{"formula": "rhombohedral CoNiSi₄", "sg": "R3̄m", "xc": "r²SCAN", "ratio of the two largest principal plasma energies (smaller/larger)": 1, "solar absorptance of a flat surface [%]": 49, "daylight transmittance at a film thickness of 10 nm [%]": 42, "quasi-static Q_LSPR (−ε1/ε2) at 250 nm": 0.00, "reflectivity at 250 nm [%]": 38, "polarised reflectance contrast ΔR at 250 nm [points]": 1}
{"formula": "orthorhombic LaTa₇O₁₉", "sg": "Amm2", "xc": "HSE", "theoretical electronic band gap [eV]": 3.98}
{"formula": "Fe6Ga2GeAsTe6", "sg": "P3m1", "xc": "r²SCAN", "shear modulus [GPa]": 13, "E [GPa]": 34}
{"formula": "tetragonal MgZnBe₂S₄", "sg": "I4̄", "xc": "HSE", "theoretical direct band gap [eV]": 4.14, "mass density [g/cm³]": 2.80, "energy above the lowest-energy combination of other phases [meV atom⁻¹]": 42}
{"formula": "hexagonal Ca₂Cu₉Au (101̄1)", "sg": "P6̄m2", "xc": "r²SCAN", "surface energy [J m-2]": 1.28}
{"formula": "triclinic LaGdCuTiO₆", "sg": "P1", "xc": "HSE06, on the structure from r²SCAN+U", "ion-clamped dielectric constant": 4.98}
{"formula": "rutile SnO2", "sg": "P42/mnm", "case": "temperature: 300", "xc": "Boltzmann equation in r²SCAN", "average lattice thermal conductivity at room temperature (r2SCAN) [W/m·K]": 46.1, "lowest principal lattice thermal conductivity at room temperature from the phonon Boltzmann equation with r2SCAN force constants [W/m·K]": 39.25, "κL,max/κL,min at room temperature (r2SCAN, BTE)": 1.53, "average frequency-normalised phonon linewidth at room temperature (Boltzmann transport, r2SCAN) [%]": 0.70, "wave-like tunneling fraction of the lattice thermal conductivity at room temperature from the Boltzmann transport equation with r2SCAN [%]": 0.00, "experimental value": "thermal conductivity 30.3 W/(m K) (ceramic, 311 K, 98% SnO2, bulk density 6.62 g/cm3)"}
{"formula": "AgCuInGaTe4", "sg": "I-4", "xc": "phonons at Γ and the response to a field (r²SCAN+rVV10)", "static relative permittivity supplied to AMSET": 13.0, "effective POP energy [meV]": 21}
{"formula": "rhombohedral Ba₂YbAl₂O₆", "sg": "R3̄m", "xc": "r²SCAN", "shear modulus [GPa]": 57, "E [GPa]": 144}
{"formula": "BeRh2O4", "sg": "Fd-3m", "xc": "r²SCAN", "mass density [g/cm³]": 6.92, "energy above the lowest-energy combination of other phases [meV atom⁻¹]": 147, "energy of cohesion [eV per atom]": 5.08}
{"formula": "hexagonal WTeSe", "sg": "P6̄m2", "xc": "r²SCAN with spin-orbit coupling", "VBM spin splitting (r2SCAN) [meV]": 323, "conduction-band-edge spin splitting calculated with r²SCAN [meV]": 30, "r2SCAN VBM valley splitting [meV]": 323}
{"formula": "rhombohedral Zr₄Mo₃Re₃Tc₂", "sg": "R3̄m", "xc": "r²SCAN", "mass density [g/cm³]": 11.06, "energy above the lowest-energy combination of other phases [meV atom⁻¹]": 37, "energy of cohesion [eV per atom]": 6.47, "density of states at the Fermi energy [per eV per atom]": 0.88}
{"formula": "Ca2Ni3O8", "sg": "C2/m", "xc": "Boltzmann equation in r²SCAN+U", "off-diagonal share of the phonon thermal conductivity at room temperature in an r2SCAN+U BTE calculation [%]": 1.00, "ratio of κph along the most conductive direction to that along the least conductive (300 K, Boltzmann equation, r²SCAN+U)": 1.59, "lattice thermal conductivity along the least conductive direction at room temperature (BTE, r2SCAN+U) [W/m·K]": 14.81, "mean phonon Γ/ω at room temperature (r2SCAN+U BTE) [%]": 0.60, "r2SCAN+U direction-averaged lattice thermal conductivity κL at room temperature [W/m·K]": 19.8}
{"formula": "orthorhombic ZnGeN₂", "sg": "Pmc2₁", "xc": "r²SCAN", "ΔEf [eV per atom]": -0.31}
{"formula": "monoclinic Be₂Nb₂O₇", "sg": "C2/c", "xc": "HSE", "magnetic moment [μ_B/atom]": 0.00}
{"formula": "tetragonal Fe₄Pd₅", "sg": "I4/mmm", "xc": "r²SCAN", "maximum on-site magnetic moment [μB]": 3.29, "Js [T]": 1.34, "abs((N_↑ − N_↓)/(N_↑ + N_↓)) at EF [%]": 72, "E(lowest non-FM order) − E(FM) [meV per magnetic atom]": 32}
{"formula": "Sc3Zn3O", "sg": "Fd-3m", "xc": "r²SCAN", "magnetic moment [μ_B/atom]": 0.00}
{"formula": "orthorhombic TaPt₂", "sg": "Immm", "xc": "r²SCAN", "mean atomic volume [A^3/atom]": 15.8, "experimental value": "TaPt2 (Cmcm): volume 15.90 Å³/atom (diffraction)"}
{"formula": "Pd4Pt2B", "sg": "Fddd", "xc": "r²SCAN", "magnetic moment [μ_B/atom]": 0.00}
{"formula": "cubic Li₇MgCu₄Ge₃Si (110)", "sg": "P4̄3m", "xc": "r²SCAN+rVV10", "surface energy [J m-2]": 1.12}
{"formula": "tetragonal ZnGaAlGeN₄", "sg": "I4̄", "case": "temperature: 600, bands: hse06, doping: 21", "xc": "Boltzmann transport at a constant relaxation time (r²SCAN's bands fitted to HSE06's, with spin-orbit coupling)", "power factor S²σ at optimal electron doping at 600 K for a relaxation time of 10 fs [μW/(cm K²)]": 5.5, "maximum n-type power factor along the best axis at 600 K (τ = 10 fs) [μW/(cm K²)]": 5.5, "ratio of the maximum n-type power factor along the best axis to the worst-axis power factor at the same carrier concentration and 600 K": 1.0, "thermoelectric power for 10²¹ holes/cm³ at 600 K assuming a constant relaxation time [μV K⁻¹]": 196, "m*_cond (p = 10²¹ cm⁻³, T = 600 K) [m0]": 1.31, "Fermi surface complexity factor at a hole concentration of 10²¹ cm⁻³ and 600 K": 6.6}
{"formula": "monoclinic As₂Te₂Se", "sg": "P2₁", "xc": "r²SCAN+rVV10", "ΔEf [eV per atom]": -0.01}
{"formula": "orthorhombic MgAl₂S₄", "sg": "Imma", "xc": "r²SCAN", "magnetic moment [μ_B/atom]": 0.00}
{"formula": "monoclinic ordered Ge₀.₅Si₀.₅", "sg": "P2₁", "xc": "self-consistent phonons (a learned potential corrected by r²SCAN, on DFT's structure as the potential relaxed it when warm)", "temperature above which the structure is dynamically stable by SCPH with a machine-learning potential corrected to r2SCAN [K]": 0.0, "lattice anharmonicity σ at room temperature (SCPH with an r²SCAN-corrected force field, zero-point effects omitted)": 0.14, "lowest static phonon frequency among unit-cell-doubling modes at room temperature from SCPH using an r²SCAN-corrected interatomic potential [cm⁻¹]": 51, "static SCPH frequency of the lowest zone-center optical mode at room temperature using an r2SCAN-corrected MLIP [cm⁻¹]": 83, "SCPH static frequency of the lowest Γ-point optical mode (if polar) at room temperature with an r2SCAN-corrected MLIP [cm⁻¹]": 83, "lowest static phonon frequency in the supercell at room temperature (SCPH, r2SCAN-corrected potential) [cm⁻¹]": 51}